Formula, Space group, System, lab value, Method, Remark, Result
copper sulfate, #62, -, "ordered moment = 0.8 μB (CuSO4 type, for Cu, neutron diffraction)", vdW-DF3-opt2, -, Cu spin moment 0.56 Bohr magnetons
D022 TaPd3, -, -, volume = 15.01 Å³/atom (diffraction), PBE0, -, volume per atom 15.1 Å^3/atom
lithium azide, #12, -, formation enthalpy = 10.8 kJ/mol (298 K), AM05, -, formation energy from the elements -0.14 eV per atom
cerium phosphate, #14, -, volume = 12.48 Å³/atom (diffraction), SCAN, -, volume per atom 12.5 Å^3/atom
chalcopyrite silver aluminum sulfide, -, -, "band gap = 3.13 eV (single crystal, room-temperature gap)", r2SCAN+D4, -, calculated bandgap 2.55 eV
CdSb-type zinc monoantimonide, -, -, volume = 24.41 Å³/atom (diffraction), BEEF-vdW, -, volume per atom 26.1 Å^3/atom
wolframite-type magnesium tungstate, #13, -, -, HSEsol, the highest of several in any direction, long-wavelength LO phonon frequency ωLO 957 1/cm
tetragonal TlInTe2, I4/mcm, on the r2SCAN+rVV10 structure, band gap = 0.86 eV (indirect), HSE06 with spin-orbit coupling, -, calculated bandgap 0.84 eV
TbPO4, I41/amd, -, "highest zone-centre phonon = 1048 cm⁻¹ (295 K, micro-Raman)", rVV10, without LO-TO splitting, highest phonon wavenumber at q = 0 (without LO–TO splitting) 989 1/cm
CsSbSe2, P21/c, -, -, BLYP, -, formation energy from the elements -0.75 eV per atom
o-Ni4B3, -, -, volume = 8.36 Å³/atom (diffraction), revPBE+D3, -, volume per atom 8.1 Å^3/atom
B2 ZrRu, -, -, formation enthalpy = -150 kJ/mol (calorimetry), "PET-OMat (a learned potential that was trained on PBE), at its own relaxed structure and not DFT's", -, formation energy from the elements -0.65 eV per atom
chromium, #229, -, a = 2.88 Å (bulk), optB86b-vdW, -, cell parameter a 2.839 Å
NaYbP2S6, P-1, -, -, HSE06+D3, -, formation energy from the elements -1.01 eV per atom
rutile FeF2, P42/mnm, -, "C11 = 126.5 GPa (1.5 K), C12 = 92.75 GPa (298 K), C13 = 93 GPa (at 1.5 K)", MS2, -, isotropic shear modulus 31.8 GPa; tensile modulus (isotropic) 86.8 GPa; effective isotropic Poisson ratio 0.364; single-crystal elastic constant C11 119 GPa; single-crystal elastic constant C12 95.8 GPa; single-crystal elastic constant C13 91.7 GPa
tetragonal barium peroxide, -, -, "refractive index = 1.85 (at 589 nm, greatest principal value)", revPBE+D3, "of the electrons alone, at long wavelengths", refractive index 1.87; birefringence magnitude 0.0557
sodium oxide, #225, -, volume = 14.25 Å³/atom (diffraction), "PET-MAD (a learned potential that was trained on r2SCAN), at its own relaxed structure and not DFT's", -, volume per atom 13.8 Å^3/atom
B1 lanthanum nitride, -, -, a = 5.3 Å (NaCl type), vdW-DF-cx, -, cell parameter a 5.260 Å
barium gallium selenide Ba2GaSe4, #14, -, -, r2SCAN-L, -, formation energy from the elements -1.61 eV per atom
cadmium tetraphosphide, #14, -, volume = 20.67 Å³/atom (diffraction), HSE06 hybrid DFT, -, volume per atom 20.7 Å^3/atom
C14 GdRu2, -, -, -, PBE+D3, -, volume per atom 17.5 Å^3/atom
chromium tetraphosphide, #15, -, -, PBE0, -, formation energy from the elements -0.28 eV per atom
filled skutterudite LaOs4Sb12, -, -, "Debye temperature = 270 K (single crystal, calorimetric, relaxation calorimetry)", PBE+D3, -, longitudinal sound speed 4.40 km/s; shear-wave speed 2.43 km/s; ΘD 278 K
lead sesquioxide, #14, -, formation enthalpy = -1.019 eV/atom (298 K), r2SCAN+D4, -, formation energy from the elements -1.14 eV per atom